First-principles data

AuCs [#225] | r2SCAN+rVV10 | V/N 45.4 Å³/atom; vs measured: AuCs (Pm-3m): volume 38.60 Å³/atom (293 K, diffraction)
Be2GaN4P [#82], without spin polarization | r2SCAN meta-GGA | formation energy from the elements -1.02 eV per atom
Sb4Se6Te3 [#164] | HSE06 hybrid DFT | theoretical electronic band gap 0.56 eV
O40PdSn4Ti15 [#2], (110) facet | r2SCAN meta-GGA | γ_surf 1.08 J/m2
C3TaW3 [#160], without spin polarization | r2SCAN meta-GGA | formation energy from the elements -0.08 eV per atom
Co3PdPt2 [P63/mcm] | r2SCAN meta-GGA | highest magnetic moment on any atom 2.16 Bohr magnetons | magnetisation μ_0M 1.02 T | magnitude of the spin polarization at the Fermi level 69 % | magnetic energy difference ΔE = E_other − E_FM (lowest-energy other order) 72 meV per magnetic atom
IrLiSiZr [#216] | DFT (PBEsol) | V/N 14.5 Å³/atom
LiNbO2 [#194] | r2SCAN meta-GGA | formation energy from the elements -2.62 eV per atom
CsCuAl2Te4 [Ima2] | r2SCAN+rVV10 | bulk modulus B 15 GPa
NiCoTe4 [P2/m] | r2SCAN meta-GGA | bulk modulus B 62 GPa
HgMnTe3O12 [P2/c] | r2SCAN+U | crystal density 5.84 g/cc
BeO4W [#152] | HSE06 hybrid DFT | theoretical electronic band gap 6.45 eV
InNa2PdPt [#9] | RPBE (remark: +1.93 eV on another face) | energy of adsorption of O minus that of CO using the Hammer–Hansen–Nørskov revised PBE (RPBE) functional 2.28 eV
Al3CuNi [#164] | r2SCAN meta-GGA | magnetic moment 0.00 μB/atom
Na2Se2 [#194], (0001) facet | r2SCAN+rVV10 | γ_surf 0.46 J/m2
Ge13Li3Mg22Zr [#146] | r2SCAN meta-GGA | crystal density 3.17 g/cc | energy above the convex hull of competing phases 26 meV/atom | atomization energy per atom 2.88 eV per atom | Fermi-level density of states 0.25 per eV per atom
Cu2P3Ti2 [#166], (01-15) facet, slab: large | r2SCAN meta-GGA | r2SCAN-calculated adsorption energy E_ads for H2O -0.68 eV | r2SCAN-calculated adsorption energy E_ads for NH3 -0.98 eV | r2SCAN adsorption energy difference (H2O minus NH3) 0.30 eV
Ba2ZnHfO5 [Imma] | r2SCAN meta-GGA | V/N 15.3 Å³/atom
LiVO3 [Pbcn] | r2SCAN+U | theoretical electronic band gap 3.53 eV; vs measured: LiVO3 (C2/c): band gap 3.1 eV (powder, 295 K, diffuse reflectance)
NaNbSb [#129] | r2SCAN+rVV10 | crystal density 5.61 g/cc | energy above the convex hull of competing phases 121 meV/atom | atomization energy per atom 3.91 eV per atom | Fermi-level density of states 0.60 per eV per atom
NH4C2HO4N6 [#14] | HSE06 hybrid DFT | theoretical minimum vertical gap between the valence and conduction bands 3.29 eV
Li4Sn [#87] | r2SCAN+rVV10, harmonic | lowest zone-center optical phonon frequency from r2SCAN (imaginary modes shown as negative) 178 cm⁻¹ | highest Γ-point phonon frequency without LO-TO splitting (r2SCAN) 384 cm⁻¹ | lowest wavenumber of the cell-doubling phonons calculated with r2SCAN (negative if imaginary) 34 cm⁻¹ | r²SCAN minimum phonon frequency (negative if imaginary, otherwise set to 0) 0 cm⁻¹ | maximum phonon wavenumber at the r2SCAN level 396 cm⁻¹ | mean phonon wavenumber at the r²SCAN level 243 cm⁻¹
As2Os3S4 [#14] | r2SCAN meta-GGA | modulus of elasticity in shear 120 GPa | E 292 GPa
Na2LiSb [P63/mmc], interstitial H | r2SCAN+rVV10, against HSE06's band edges | donor transition level below the conduction band minimum 0.95 eV | defect acceptor level above the valence band edge 0.41 eV | deepest defect level measured from the nearest band edge 0.41 eV | defect formation energy of interstitial hydrogen in the +1 charge state for E_F at the top of the valence band 0.92 eV
AlCs2In2RbSe6 [#5] | r2SCAN+rVV10 | area fraction of the dominant facet family in the Wulff shape 64 %
HfMg2Ni [#63] | r2SCAN meta-GGA | magnetic moment 0.00 μB/atom
C8O15S [#4] | r2SCAN+rVV10 | magnetic moment 0.00 μB/atom
CaGd3N8Tb4 [#65] | r2SCAN meta-GGA | crystal density 8.66 g/cc | energy above the convex hull of competing phases 27 meV/atom | Fermi-level density of states 0.21 per eV per atom
In2TeS4 [I4/m], Cd on In's site | the study of a defect (r2SCAN+rVV10, along one configuration coordinate) | defect electron-phonon coupling strength (Huang-Rhys S) 26.5 | room-temperature spectral width of the acceptor emission 0.43 eV
beta′-MoO3 [#14], (001) facet | r2SCAN+U+rVV10 | γ_surf 0.46 J/m2
wolframite InTaO4 [P2/c] | HSE06 hybrid DFT | theoretical electronic band gap 5.32 eV
Cs2Li4NaSbTe2 [#160] | HSE06+D3 | theoretical electronic band gap 1.78 eV